First-principles data

Ti<sub>2</sub>AlC MAX phase by PBE → V/N 14.0 Å³ per atom
wurtzite BP (space group P6<sub>3</sub>mc) by PBEsol → V/N 11.6 Å³ per atom; vs lab value: BP (F-43m): volume = 11.77 Å³/atom (diffraction)
willemite-II Si<sub>3</sub>N<sub>4</sub> by non-SCC DFTB (tight binding) → V/N 9.5 Å³ per atom; vs lab value: Si3N4 (P63/m): volume = 10.40 Å³/atom (295 K, diffraction)
B2 RhAl by CHGNet 0.3.0 (machine-learned potential) → V/N 13.6 Å³ per atom
NiWMoAl (space group F-43m) by r2SCAN → V/N 14.3 Å³ per atom
AlB<sub>2</sub>N<sub>2</sub>P (space group P3m1) by r2SCAN+SOC → V/N 9.6 Å³ per atom
β-Sn, at 4 GPa by GFN1-xTB (tight binding) → V/N 21.5 Å³ per atom; vs lab value: Sn (I41/amd) at ambient pressure: volume = 27.06 Å³/atom (298 K, diffraction)
TiWRuAl (space group F-43m) by PBEsol → V/N 14.5 Å³ per atom